Calculated properties

| Crystal | Space group | System | Method | Result | experimental value |
|---|---|---|---|---|---|
| ScCo₂C₂ | No. 164 | - | DFT (r2SCAN) | shear modulus G 117 GPa; E 300 GPa | - |
| VMnB | No. 62 | - | DFT (r2SCAN) | ρ 6.63 g cm⁻³; signed distance to the hull of all other phases (positive above) 130 meV/atom; atomization energy per atom 5.18 eV atom⁻¹; DOS at E_F 0.71 per eV per atom | - |
| Li₃FeO₄ | No. 13 | - | r²SCANh | calculated E_g (direct) 2.67 eV; ρ 3.63 g cm⁻³ | - |
| Bi₂O₂Te (bismuth oxytelluride) | No. 139 | - | DFT (r2SCAN) | average volume per atom 20.4 Å³/atom | - |
| AgCoCl₃ | No. 167 | - | DFT (r2SCAN) | net spin moment 0.00 μ_B/atom | - |
| defect chalcopyrite zinc indium selenide | - | - | hybrid DFT (HSE06) | calculated E_g (direct) 1.96 eV; ρ 5.22 g cm⁻³; signed distance to the hull of all other phases (positive above) -19 meV/atom | smallest direct gap 1.82 eV (thiogallate, 300 K, optical), density 5.44 g/cm³ (defect chalcopyrite) |
| SrIr₃Si₂ | No. 191 | - | DFT (r2SCAN) | average volume per atom 16.8 Å³/atom | - |
| YbBe₂N₂ | No. 70 | - | DFT-PBE | average volume per atom 9.2 Å³/atom | - |
| BaSrSb | No. 139 | - | r²SCAN+rVV10 | ρ 4.77 g cm⁻³; signed distance to the hull of all other phases (positive above) -10 meV/atom; atomization energy per atom 3.44 eV atom⁻¹; DOS at E_F 0.24 per eV per atom | - |
| LiFeP₂S₆ | No. 5 | - | hybrid DFT (HSE06) | calculated E_g (direct) 2.08 eV | - |
| Pt2SnSi | P21/c | - | DFT (r2SCAN) | net spin moment 0.00 μ_B/atom | - |
| Mo₄CuB₃ | No. 140 | ISPIN = 1 | DFT (r2SCAN) | average volume per atom 11.1 Å³/atom | - |
| Li12Zn5Al3 | R3m | - | DFT-PBE | ρ 2.62 g cm⁻³; signed distance to the hull of all other phases (positive above) -6 meV/atom; atomization energy per atom 1.95 eV atom⁻¹; DOS at E_F 0.29 per eV per atom | - |
| BaHgSe₂ | No. 38 | gap: HSE06, wavelength: 589, thickness: 500 | r²SCAN+rVV10 | calculated Kane energy E_P of the lowest direct interband transition 1.61 eV | - |
| NaNiF3 | R3 | - | a learned potential, harmonic, on a structure that the potential relaxed and DFT didn't | minimum optical mode frequency at Γ from a machine-learning force field (MLFF, imaginary modes negative) 40 cm^-1; highest zone-centre mode wavenumber from an ML force field neglecting LO/TO splitting 528 cm^-1; lowest cell-doubling zone-boundary phonon frequency (MLIP, imaginary modes shown as negative) 18 cm^-1; largest imaginary phonon frequency from a machine-learning potential (given as negative, 0 if none) 0 cm^-1; maximum phonon frequency (machine-learning potential) 561 cm^-1; mean phonon frequency ⟨ω⟩ (MLIP) 253 cm^-1 | - |
| K₄Li₃As₇Te₇O₄₂ | No. 143 | - | DFT (r2SCAN) | ΔE_f -1.37 eV atom⁻¹ | - |
| Co₂PdCl₆ | No. 164 | - | r²SCAN+U | average volume per atom 22.6 Å³/atom | - |
| antiperovskite lithium oxychloride | - | - | hybrid DFT (HSE06) | calculated E_g (direct) 6.43 eV; ρ 2.11 g cm⁻³ | - |
| Rb2HfF6 | P-3m1 | - | DFT (r2SCAN) | clamped-ion permittivity ε_∞ computed with the r2SCAN functional 2.13 | - |
| NaLaAu2Ge2 | P-3m1 | - | DFT-PBE | ΔE_f -0.54 eV atom⁻¹ | - |
| Rb₂CuInI₆ | No. 1 | - | r²SCAN+rVV10 | net spin moment 0.00 μ_B/atom | - |
| Na₂ZnH₄ | No. 70 | - | DFT-PBE | calculated electronic band gap 3.51 eV | - |
| VReCl₆ | No. 58 | - | PBE+U | average volume per atom 32.1 Å³/atom | - |
| GdPtCu4 | F-43m | - | DFT-PBE | ρ 11.25 g cm⁻³; signed distance to the hull of all other phases (positive above) 27 meV/atom; atomization energy per atom 4.26 eV atom⁻¹; DOS at E_F 0.59 per eV per atom | - |
| HfZr₂Se₂S₄ | No. 164 | - | hybrid DFT (HSE06) | calculated E_g (direct) 1.43 eV | - |
| BiCl₃ (bismuth trichloride) | No. 62 | scheme: MBD-FI, parts: molecules | PBE+MBD-FI | V_atom (PBE+MBD-FI) 28.16 Å³/atom | BiCl3 (Pna21): volume 27.58 Å³/atom (diffraction) |
| ThZrPt₂Sn₂ | No. 160 | - | DFT (r2SCAN) | calculated E_g (direct) 1.20 eV | - |
| TlSrPbTaO₆ | No. 146 | - | hybrid DFT (HSE06) | calculated E_g (direct) 1.53 eV | - |
| TiV₂Cl₆ | No. 163 | - | r²SCAN+U+rVV10 | ΔE_f -1.65 eV atom⁻¹ | - |
| Ra2HfO4 | I4/mmm | start: r²SCAN | G₀W₀@r²SCAN | minimum over k of E_c(k) − E_v(k) in r2SCAN-based G0W0 5.24 eV; difference between the direct and fundamental band gaps (G0W0 from r2SCAN) 0.20 eV | - |
| Ni5Si2B | I4/mcm | - | DFT (r2SCAN) | average volume per atom 10.1 Å³/atom | - |
| Rb₂AgNbS₄ | No. 70 | - | r²SCAN+rVV10 | ΔE_f -1.19 eV atom⁻¹ | - |